Calculated properties

[PBEsol] MnMo [Cmmm, #65]: atomic volume = 13.2 A^3/atom
[PBE] antiperovskite Fe3GaN (remark: doubtful): DOS within ~0.2 eV of EF = 0.682 states/eV per atom
[r²SCAN] Fe3Sn [Fm-3m, #225]: net magnetization = 1.90 μB per atom [measured: Fe3Sn (P63/mmc): saturation moment per atom 1.7 μB (single crystal, 2 K, SQUID magnetometry)]
[PET-OMAD-S (machine-learned potential)] Se3Te [P4/mmm, #123], +0.8% uniaxial deformation along [001]: strain energy = 0.499 meV per atom, σ (uniaxial, tension positive) = 0.858 GPa